r²SCAN gives a (10-1) slab of HfIn2S3 [P21/m, No. 11] a surface energy of 0.1 J/m^2.

RPBE gives the (0001) surface of Ba7Ru4O15Br2 [R-3m] an energy of hydrogen adsorption with the revised Perdew–Burke–Ernzerhof (RPBE) functional of -0.41 eV, a CH3 adsorption energy (RPBE) of 2.28 eV and a ΔE(*H) − ΔE(*CH3) (GGA-RPBE) of -2.69 eV.

r²SCAN predicts that ordered NiGe0.75Si0.25 [P21/m, No. 11] has a bulk modulus of 156 GPa.

r2SCAN+rVV10 gives CuS2Tm [Pnma, No. 62] an enthalpy of formation of -1.6 eV atom⁻¹.

HSE06 predicts that SrZn2O3 [Immm] has a theoretical minimum vertical gap between the valence and conduction bands of 3.62 eV, a ρ of 5.96 g/cm³ and an energy relative to competing phases of 45 meV atom⁻¹.

r2SCANh gives Cr2KLaO8 [P21/c, No. 14] an atomic volume of 15 Å^3/atom. When it is measured, the volume is 15.01 Å³/atom (diffraction).

r²SCAN gives a (105) slab of MoSi2-type CuHf2 a surface energy of 2.1 J/m^2.

RPBE predicts that AsCu3S3Se [Cm, No. 8] (remark: −1.08 eV and −1.04 eV on other faces) has a ΔE(*H) − ΔE(*OH) (GGA-RPBE) of -1.29 eV.

r²SCAN predicts that Y4Al2O9 [P21/c] has a rigidity modulus of 70 GPa and a Young's modulus of 181 GPa.

r²SCAN predicts that a (01-18) slab of CuLi2Zn2 [R-3m, No. 166] has an electron work function of 3.6 eV.

r2SCAN+rVV10 gives GaLiSe4Zn2 [I-42m, No. 121] a net magnetic moment μ of 0.0 μB per atom.

r²SCAN predicts that C3Nb4Sn [P63/mmc, No. 194] has an enthalpy of formation of -0.6 eV atom⁻¹.

r2SCAN+rVV10 predicts that EuErTe2 [R-3m] has a ρ of 7.82 g/cm³, an energy relative to competing phases of -2 meV atom⁻¹ and an electronic density of states at the Fermi level N(EF) of 0.42 per eV per atom.

r²SCAN gives a (110) slab of ordered In0.5Ga0.5N [Pmc21, No. 26] a surface energy of 1.5 J/m^2.

r²SCAN gives a (001) slab of AlCuZr4 [P4/mmm, No. 123] a surface energy of 2.1 J/m^2.

r2SCAN+rVV10 gives CaAl(HAsO4)(AsO4)·2H2O [P21, No. 4] a ρ of 2.90 g/cm³, an energy relative to competing phases of 45 meV atom⁻¹ and a cohesive energy (E_coh) of 4.53 eV atom⁻¹.